Simulation summary

## In12P6As3BiSb2 (P1)
PBEsol results
unit cell dimension a: 8.646 Å
b: 9.646 Å
cell parameter along the c axis: 9.662 Å
ρ_calc: 5.441 g/cc
nearest-neighbor distance averaged over all atoms: 2.596 Å

## In2GaAs3 (I-4m2)
PBE results
unit cell dimension a: 4.269 Å
cell parameter along the c axis: 18.14 Å
ρ_calc: 5.266 g/cc
nearest-neighbor distance averaged over all atoms: 2.596 Å
smallest first-neighbour distance of indium: 2.653 Å
longest center-to-vertex distance in the In coordination polyhedron: 2.659 Å

## nickel diselenide (NiSe2) (Pa-3), (111) biaxial strain, ε = -1.5%
PBEsol results
unit cell dimension a: 5.803 Å
ρ_calc: 7.369 g/cc
nearest-neighbor distance averaged over all atoms: 2.393 Å
smallest first-neighbour distance of selenium: 2.382 Å
longest center-to-vertex distance in the Se coordination polyhedron: 2.590 Å
out-of-plane strain ε⊥ for the (111) orientation: 1.369 %
lab value: unstrained NiSe2 (Pa-3): a = 5.96 Å (powder), density 6.7948 g/cm³ (300 K)

## WTi3O8 (Cm), -1.6% biaxial strain in the (001) plane
LDA results
unit cell dimension a: 9.618 Å
b: 3.838 Å
cell parameter along the c axis: 7.548 Å
ρ_calc: 5.855 g/cc
nearest-neighbor distance averaged over all atoms: 1.908 Å
smallest first-neighbour distance of oxygen: 1.884 Å

## MgSc7 (P-6m2), (0001) biaxial strain, ε = -2.4%
LDA results
unit cell dimension a: 6.255 Å
cell parameter along the c axis: 5.111 Å
ρ_calc: 3.250 g/cc
nearest-neighbor distance averaged over all atoms: 3.101 Å
smallest first-neighbour distance of magnesium: 3.128 Å
longest center-to-vertex distance in the Mg coordination polyhedron: 3.137 Å

## ThAu (Cmcm), +1% biaxial strain in the (001) plane
r2SCAN results
unit cell dimension a: 3.906 Å
b: 11.89 Å
cell parameter along the c axis: 4.528 Å
ρ_calc: 13.55 g/cc
nearest-neighbor distance averaged over all atoms: 3.010 Å
smallest first-neighbour distance of gold: 2.914 Å

## Na4BaS2I2 (P4/mmm)
PBEsol results
unit cell dimension a: 5.093 Å
cell parameter along the c axis: 11.67 Å
ρ_calc: 3.002 g/cc
nearest-neighbor distance averaged over all atoms: 2.872 Å

## C36 NbCo2 (P63/mmc), at 20 GPa
r2SCAN results
unit cell dimension a: 4.614 Å
cell parameter along the c axis: 15.05 Å
ρ_calc: 10.09 g/cc
nearest-neighbor distance averaged over all atoms: 2.430 Å
smallest first-neighbour distance of cobalt: 2.284 Å
longest center-to-vertex distance in the Co coordination polyhedron: 2.330 Å
lab value: NbCo2 (C36, P63/mmc) at ambient pressure: a = 4.74, c = 15.46 Å

## MnFe2Co4Ni5 (Pmmm), +2.4% uniaxial deformation along [001]
PBEsol results
unit cell dimension a: 3.466 Å
b: 3.468 Å
cell parameter along the c axis: 10.62 Å
ρ_calc: 9.048 g/cc
nearest-neighbor distance averaged over all atoms: 2.452 Å
smallest first-neighbour distance of iron: 2.452 Å

## Pb3CdSn2S6 (Cmmm), (100) biaxial strain, ε = +1.5%
r2SCAN results
unit cell dimension a: 5.851 Å
b: 17.67 Å
cell parameter along the c axis: 5.962 Å
ρ_calc: 6.269 g/cc
nearest-neighbor distance averaged over all atoms: 2.819 Å
smallest first-neighbour distance of lead: 2.871 Å

## Zr6CN5 (C2/m)
PBE results
unit cell dimension a: 10.32 Å
b: 4.616 Å
cell parameter along the c axis: 6.529 Å
ρ_calc: 7.084 g/cc
nearest-neighbor distance averaged over all atoms: 2.294 Å
β angle of the conventional unit cell: 108.4 degrees

## PbSnSTe (Pmm2), (001) biaxial strain, ε = -1%
LDA results
unit cell dimension a: 4.218 Å
b: 6.008 Å
cell parameter along the c axis: 4.548 Å
ρ_calc: 6.996 g/cc
nearest-neighbor distance averaged over all atoms: 2.867 Å
smallest first-neighbour distance of sulfur: 2.713 Å

## YSc3O6 (R3)
PBE results
unit cell dimension a: 5.473 Å
cell parameter along the c axis: 14.48 Å
ρ_calc: 4.242 g/cc
nearest-neighbor distance averaged over all atoms: 2.091 Å
smallest first-neighbour distance of oxygen: 2.063 Å
longest center-to-vertex distance in the O coordination polyhedron: 2.378 Å

## Ba2TiSnO6 (P4/mmm)
PBEsol results
unit cell dimension a: 4.060 Å
cell parameter along the c axis: 8.086 Å
ρ_calc: 6.694 g/cc
nearest-neighbor distance averaged over all atoms: 2.164 Å

## EuPrPt8C2 (P6/mmm)
PBE+U results
unit cell dimension a: 5.552 Å
cell parameter along the c axis: 7.529 Å

## Hf2Ta5C7 (I4/mmm), +1% uniaxial strain along [110]
PBE results
unit cell dimension a: 3.214 Å
cell parameter along the c axis: 31.55 Å
ρ_calc: 13.72 g/cc
nearest-neighbor distance averaged over all atoms: 2.240 Å
smallest first-neighbour distance of hafnium: 2.259 Å
longest center-to-vertex distance in the Hf coordination polyhedron: 2.285 Å

## hafnium silicate (HfSiO4) (P-6m2), (0001) biaxial strain, ε = -4.5%
PBEsol results
unit cell dimension a: 5.549 Å
cell parameter along the c axis: 9.921 Å
ρ_calc: 3.396 g/cc
nearest-neighbor distance averaged over all atoms: 1.683 Å
smallest first-neighbour distance of hafnium: 1.892 Å
longest center-to-vertex distance in the Hf coordination polyhedron: 1.951 Å
lab value: unstrained HfSiO4 (tetragonal, I41/amd): density 7 g/cm³ (298 K)

## WMoAl10 (P312), -2% biaxial strain in the (0001) plane
PBEsol results
unit cell dimension a: 4.784 Å
cell parameter along the c axis: 8.913 Å
ρ_calc: 5.165 g/cc
nearest-neighbor distance averaged over all atoms: 2.736 Å
smallest first-neighbour distance of tungsten: 2.738 Å
longest center-to-vertex distance in the W coordination polyhedron: 2.762 Å

## MgCo6Ge6 (P6/mmm), -3% biaxial strain in the (0001) plane
PBEsol results
unit cell dimension a: 4.843 Å
cell parameter along the c axis: 7.744 Å
ρ_calc: 8.588 g/cc
nearest-neighbor distance averaged over all atoms: 2.423 Å
smallest first-neighbour distance of germanium: 2.385 Å
longest center-to-vertex distance in the Ge coordination polyhedron: 2.612 Å
lab value: unstrained MgCo6Ge6 (P6/mmm): a = 5.071, c = 7.745 Å (diffraction)

## HgZnSe2 (P3m1)
PBEsol results
unit cell dimension a: 4.142 Å
cell parameter along the c axis: 6.881 Å
ρ_calc: 6.885 g/cc
nearest-neighbor distance averaged over all atoms: 2.501 Å

## NbTiSi4 (F222), at 2.5 GPa
PBE results
unit cell dimension a: 4.799 Å
b: 8.291 Å
cell parameter along the c axis: 8.588 Å
ρ_calc: 4.920 g/cc
nearest-neighbor distance averaged over all atoms: 2.539 Å
average of the 10 shortest interatomic distances from the Nb site: 2.693 Å

## La4Rh6Ni6Si (Im-3m)
PBE results
unit cell dimension a: 8.269 Å

## PbSnO2 (R3m), (0001) biaxial strain, ε = -3%
PBE results
unit cell dimension a: 3.684 Å
cell parameter along the c axis: 18.83 Å
ρ_calc: 8.058 g/cc
nearest-neighbor distance averaged over all atoms: 2.226 Å
smallest first-neighbour distance of lead: 2.398 Å
longest center-to-vertex distance in the Pb coordination polyhedron: 2.398 Å

## InGa4Al3N8 (Cm), +2% uniaxial deformation along [001]
PBE results
unit cell dimension a: 11.89 Å
b: 3.204 Å
cell parameter along the c axis: 11.42 Å
ρ_calc: 5.098 g/cc
nearest-neighbor distance averaged over all atoms: 1.951 Å
smallest first-neighbour distance of aluminum: 1.920 Å